Calculated properties

With PET-OMat-S (machine-learned potential), we obtain for ZrWB4 [P-6m2] a mean atomic volume of 10.1 Å³/atom. Calculations on cubic Ge3N4 [#220] with DFT (PBEsol) yield a softest optical mode frequency at q = 0 (negative if unstable) of 141.8 cm^-1, a mean electronic dielectric constant ε∞ of 5.753, a direction-averaged n(0) of 2.398 and a birefringence Δn (ne − no) of 0.000. When Ge3N4 (Fd-3m) is measured, the refractive index is 2.4 (Brillouin scattering combined with laser ultrasonics). Calculations on Al4P3As [R3m] (-0.5% uniaxial strain along [11-20]) with DFT (PBEsol) yield a mean atomic volume of 21.0 Å³/atom. Calculations on ZrGa2-type TiAl2 (+1.2% uniaxial strain parallel to [100]) with MEAM (force field) (remark: without LO-TO splitting) yield a highest optical phonon frequency at Γ of 373 cm^-1.